Computed values

VBr₄F [Fmm2] | r²SCAN+D4 | heat of formation -1.2 eV per atom
K₂Ni₂CoF₉ [P3m1] | r2SCAN | heat of formation -2.5 eV per atom
α-Ga | r2SCAN | heat of formation 0.0 eV per atom
K₂RhF₆ [P3̄m1] | r2SCAN | heat of formation -2.5 eV per atom
thiospinel CuCo₂S₄ | r2SCAN | heat of formation -0.5 eV per atom
CaBiF₇ [P2₁/m] | r2SCAN | heat of formation -2.7 eV per atom
InPF₆ [Fm3̄m] | PBE | heat of formation -2.4 eV per atom
Mo₅Te₇Se₃ [R3m] | r²SCAN+rVV10 | heat of formation -0.4 eV per atom
K₃Ag(CN)₃ [P1̄] | PBEsol | heat of formation 0.0 eV per atom
BaCu₂TiSe₄ [Pma2] | HSEsol | heat of formation -1.2 eV per atom
ThSiO₄ [I4₁/a] | PBE | heat of formation -3.3 eV per atom [experiment: ThSiO4 (I41/amd): formation enthalpy = -2144 kJ/mol, or -3.703 eV/atom (powder, 298 K, oxide melt solution calorimetry)]
CsAgF2 [P4/mmm] | r2SCAN | heat of formation -2.0 eV per atom
SiS₂ [P3₁21] | rev-vdW-DF2 | heat of formation -0.6 eV per atom [experiment: SiS2 (Ibam): formation enthalpy = -250.6 kJ/mol (298 K)]
GeAs₂Te₄ [R3̄m] | PBE | heat of formation 0.0 eV per atom
LaRh2Be2 [I4/mmm] | r²SCAN+rVV10 | heat of formation -0.5 eV per atom
orthorhombic LaGaO₃ | PBE | heat of formation -2.6 eV per atom
Fe₂TiO₄ [C2/c] | r²SCAN+U | heat of formation -2.2 eV per atom [experiment: Fe2TiO4 (spinel, Fd-3m): formation enthalpy = -356 kcal/mol (298 K)]
CrTc₃O₆ [P1] | r²SCAN+U | heat of formation -1.6 eV per atom
PrOs₄B₄ [P4₂/n] | PBE | heat of formation -0.4 eV per atom
Li₃Fe₃Te₂O₁₂ [P1] | r2SCAN | heat of formation -1.6 eV per atom
Y₂C electride [R3̄m] | PBE | heat of formation -0.3 eV per atom
NiCrO3 [R3c] | r²SCAN+U | heat of formation -1.7 eV per atom
Cu₃SeS₅ [Cm] | r²SCAN+rVV10 | heat of formation -0.2 eV per atom
GdScTa₂B₆ [Pm] | r2SCAN | heat of formation -0.8 eV per atom